Task: estimate the DFT-LDA result for ordered Ge₀.₅Si₀.₅O₂ in C2 (-1.6% (001) biaxial strain) (remark: doubtful).
Answer: hole effective mass (harmonic mean over directions) 3.663 mₑ

Measurements on MgNb2O6 (Pbcn) find an optical gap of 4.2 eV (single crystal, 15 K, optical absorption edge).
Task: estimate the HSE06@PBE result for MgNb₂O₆ in P4₂/mnm.
Answer: theoretical energy band gap 4.06 eV

Q: What does DFT (PBE) give for Ti₃Co₃GeSi₂ in P6̄2m (uniaxially strained by +2% along [11̄00], zero transverse strain)?
A: The net magnetization is 0.04 μ_B/atom.

Q: What does DFT (PBEsol) give for La8O8STe3 in P4/mmm?
A: The ρ is 6.550 g/cc, the mean nearest-neighbour distance is 2.582 angstrom, the lattice parameter along the a axis is 4.041 angstrom, the lattice parameter c is 25.68 angstrom and the mean distance d_avg of the 4 nearest atoms from the La site is 2.355 angstrom.

When YTaO4 (M' monoclinic, P2/c) is measured, the formation enthalpy is -2067 kJ/mol (powder, 298 K, oxide melt solution calorimetry with literature oxide enthalpies).
Task: estimate the RPBE result for YTaO₄ in P4̄m2 (remark: doubtful: it includes the strain energy of another functional's geometry).
Answer: heat of formation -2.79 eV per atom

Task: estimate the SevenNet-0 (machine-learned potential) result for Zr₆Al₂CO in C2/m (-1.2% (001) biaxial strain).
Answer: E_strained − E_unstrained 3.288 meV atom⁻¹ and average in-plane stress (σ_xx + σ_yy)/2 (tensile > 0) -2.523 GPa

Q: What does SCAN give for a 2D sheet of SnGeHf₂O₆ (biaxial strain ε_∥ = +1.5%)?
A: The hole effective mass (harmonic mean over directions) is 1.299 mₑ.

Task: estimate the DFT-LDA result for PdCoNi₂ in F4̄3m.
Answer: net magnetization 0.83 μ_B/atom

Task: estimate the DFT (PBEsol) result for ordered Li₉Si₁.₅Ge₂.₅ in P3m1 (remark: doubtful: it includes the strain energy of another functional's geometry).
Answer: heat of formation -0.32 eV per atom

Q: What does r2SCAN meta-GGA give for Ga2InP3 in P3m1?
A: The volume per atom is 22.0 Å^3/atom.

Task: estimate the DFT (PBEsol) result for MgAl2HfO6 in P-3m1 (remark: doubtful).
Answer: hole effective mass (harmonic mean over directions) 1.744 mₑ

Q: What does PET-MAD-S 1.6 (machine-learned potential) give for Ga₃Al₄PAs₆ in Cm (+2% (100) biaxial strain)?
A: The volume per atom is 23.2 Å^3/atom.

Experiment gives HfSSe (P-3m1) a = 3.682 Å (CdI2 type).
Task: estimate the PBE+D3(BJ) result for HfSSe in P3̄m1.
Answer: ρ 7.011 g/cc, mean nearest-neighbour distance 2.601 angstrom, lattice parameter along the a axis 3.655 angstrom, lattice parameter c 11.85 angstrom and mean distance d_avg of the 6 nearest atoms from the Hf site 2.601 angstrom

Task: estimate the DFT (PBE) result for CuAuO₂ in R3̄m (remark: doubtful).
Answer: near-Fermi-level density of states (DOS, window half-width ≈ 0.2 eV) 0.796 states/eV per atom

As measured, unstrained Ag2S (P21/c) has a volume of 18.93 Å³/atom (diffraction).
Task: estimate the MACE-MPA-0 (machine-learned potential) result for Ag2S in Cmcm (-1.5% biaxial strain in the (001) plane) (remark: doubtful: it relaxed to a cell whose proportions differ from the given one's by over 8%).
Answer: volume per atom 22.7 Å^3/atom

Task: estimate the rSCAN result for Al₃PAs₂ in P3m1.
Answer: hole effective mass (harmonic mean over directions) 0.298 mₑ

Q: What does BLYP give for ScZr₂C₃ in I4/mmm?
A: The volume per atom is 13.5 Å^3/atom.

Q: What does DFT (PBEsol) give for Cu3Au-type PdCu₃ (+2% (001) biaxial strain)?
A: The ρ is 9.991 g/cc, the mean nearest-neighbour distance is 2.574 angstrom, the shortest Pd nearest-neighbour distance is 2.574 angstrom, the d_max from Pd to its first coordination shell is 2.637 angstrom and the lattice strain perpendicular to the (001) planes is -2.888 %.

Task: estimate the DFT-LDA result for Y₂InGaS₆ in P6̄m2.
Answer: theoretical E_g^dir 0.297 eV

Q: What does DFT (PBEsol) give for Ba2TiReO6 in Fm-3m?
A: The volume per atom is 12.6 Å^3/atom.

Q: What does r2SCAN meta-GGA give for MoSnS4 in Cmmm (at 1 GPa)?
A: The near-Fermi-level density of states (DOS, window half-width ≈ 0.2 eV) is 0.478 states/eV per atom.

Q: What does optB88-vdW give for InAlB₂N₄ in Pm?
A: The theoretical energy band gap is 0.94 eV.

Task: estimate the GW (G0W0 from LDA) result for HfSnS₂Se₂ in P3m1 (-2.4% (0001) biaxial strain).
Answer: theoretical energy band gap 0.75 eV

In the lab, LiF (Fm-3m) shows a density of 2.63 g/cm³ (theoretical density).
Q: What does DFT (PBEsol) give for wurtzite LiF in P63mc?
A: The lattice parameter along the a axis is 3.098 angstrom, the lattice parameter c is 4.801 angstrom, the ρ is 2.159 g/cc and the mean nearest-neighbour distance is 1.864 angstrom.

Task: estimate the DFT (PBE) result for Co₃Fe in Pm3̄m.
Answer: elastic stiffness c12 170.4 GPa, elastic stiffness c44 127.8 GPa, largest local spin magnetic moment μ_spin 2.605 μ_B, Poisson's ratio (Hill) 0.315, polycrystalline longitudinal elastic wave velocity v_l 6.012 km s⁻¹ and transverse wave speed c_T in a polycrystalline solid 3.125 km s⁻¹

Q: What does GFN1-xTB (tight binding) give for W₂MoS₆ in Cm (+1.2% (001) biaxial strain)?
A: The theoretical E_g^dir is 1.720 eV.

Task: estimate the r2SCAN meta-GGA result for ReMoO₆ in P4/mmm (uniaxially strained by -1% along [100]).
Answer: theoretical energy band gap 0.00 eV

Task: estimate the HSE06 hybrid DFT result for ZrGeSi2O8 in P3m1.
Answer: theoretical energy band gap 5.85 eV

Task: estimate the r2SCAN+rVV10 result for CeHf₃Si₄ in Pm (uniaxially strained by +1% along [100]) (remark: doubtful).
Answer: near-Fermi-level density of states (DOS, window half-width ≈ 0.2 eV) 0.600 states/eV per atom

Q: What does PBE0@PBE give for CdZn₂O₃ in Cm ([100], [010] shear strain component = +2.25%)?
A: The theoretical energy band gap is 2.51 eV.

Q: What does PBE+D3(BJ) give for Sr₃Fe₂O₅Br₂ in I4/mmm (+0.5% (001) biaxial strain) (remark: not the ground state)?
A: The net magnetization is 0.65 μ_B/atom.

Task: estimate the DFT (PBEsol) result for MnSe in Cmc2₁ (uniaxially strained by +1% along [010]).
Answer: d_max from Se to its first coordination shell 2.473 angstrom and mean strain normal to the load axis -0.360 %